compound, space group, case, method, remark, conduction band minimum below the vacuum level [eV], experiment
BiSb, R3m, "(11-20) surface, 11.2 Å film", HSE06@PBE, "doubtful: the step to a band edge, which was taken from another method's bands, may not hold here", 4.17, -
Sb₄Se₃Te₃, "Pmn2₁, #31", "2D sheet, 1-layer", PBE+D3(BJ), -, 4.09, -
InSe, "R3m, #160", "2D sheet, 1-layer", r2SCAN, -, 4.20, "InSe (layered, R3m): electron affinity = 4.45 eV (few layers)"
MgZnO₂ (112̄0) surface, "P3m1, #156", 8.2 Å thick layer, PBE, -, 3.61, -
hexagonal diamond Si (112̄0) surface, "P6₃/mmc, #194", "d_slab = 3.8 Å, hydrogen termination", PBE, -, 2.58, -
LaSeBr, Pnma, "(010) surface, 4.5 Å film", PBE, -, 3.35, -
alpha-Ga₂O₃ (0001) surface, -, 6.8 Å thick layer, HSE06@PBE, -, 3.89, Ga2O3 (C2/m): electron affinity = 4 eV (approximate)
α-SnO, -, "2D sheet, 2-layer stack", r2SCAN+D3(BJ), -, 3.48, "SnO (P4/nmm): electron affinity = 3.8 eV (printed film about 4 nm thick, UPS)"
InAl3As4, Cm, "(010) surface, 4.1 Å film", LDA, -, 3.79, -
In3Ga2P3As2, Imm2, "(010) surface, 6.1 Å film", r2SCAN, -, 4.82, -
InGaAlP3, P3m1, "(11-20) surface, 4.0 Å film", HSE03, -, 3.51, -
anatase-type SnO₂ (001) surface, -, 20.8 Å thick layer, HSE06, "doubtful: the step to a band edge, which was taken from another method's bands, may not hold here", 6.22, SnO2 (P42/mnm): electron affinity = 4.9 eV
MgCd₃O₄ (010) surface, "Cm, #8", 8.9 Å thick layer, LDA, -, 5.28, -
Tl2O, R-3m, "sheet, 1 layer", r2SCAN, -, 3.83, -
Ge₃Si (101̄0) surface, "P6₃mc, #186", "d_slab = 6.9 Å, hydrogen termination", HSE06, -, 3.20, -
CdZnSe2, R3m, "(11-20) surface, 6.1 Å film", revPBE, -, 3.60, -
CdZn2S2Se, I-4m2, "(100) surface, 5.9 Å film", PBEsol, -, 3.87, -
MgO (100) surface, "P4₂/mnm, #136", 13.9 Å thick layer, r2SCAN+D4, -, 2.23, MgO (Fm-3m): electron affinity = 1 eV
TiS₃, "P2₁/m, #11", "2D sheet, 1-layer", PBEsol, -, 5.18, -
In3GaSe4, -, sheet, PBE+D3(BJ), doubtful, 4.32, -
W₂S₃Te, "Pmn2₁, #31", "2D sheet, 2-layer stack", PBE+D3(BJ), doubtful, 3.25, -
Ge₂SeTe, "P2₁/m, #11", "2D sheet, 1-layer", rev-vdW-DF2, -, 3.55, -
InS, "P6̄m2, #187", "2D sheet, 1-layer", LDA, -, 4.66, -
PbCdS₂ (101̄0) surface, "R3̄m, #166", 4.6 Å thick layer, PBE+D3(BJ), -, 3.73, -
Sn₄SSe₇, "Pm, #6", "2D sheet, 1-layer", PBE+D3, doubtful, 5.31, -
Sn3S2Se4, Cm, "sheet, 1 layer", PBE+D3(BJ), doubtful, 5.29, -
CdZnTe₂ (112̄0) surface, "R3m, #160", 8.9 Å thick layer, PBEsol, -, 3.67, -
Hf3Zr2S10, C2/m, "sheet, 2 layers", PBE+D3(BJ), -, 5.31, -
SnSiGe₂ (100) surface, "C2/m, #12", "d_slab = 13.7 Å, hydrogen termination", LDA, -, 4.34, -
Y₂CSe, -, "(112̄0) surface slab, around 7 Å in thickness, indices relative to the ordered structure's axes, outermost Se exchanged for S", PBE, -, 2.36, -
sphalerite (ZnS), -, "(110) surface plane, 9.5 Å thick layer", HSE06+D3(BJ), -, 3.07, "electron affinity = 3.8 eV ((110) face, photoemission ionisation energy minus band gap)"
rock-salt ScN (001) surface, "Fm3̄m, #225", 11.3 Å thick layer, PBE, -, 3.52, -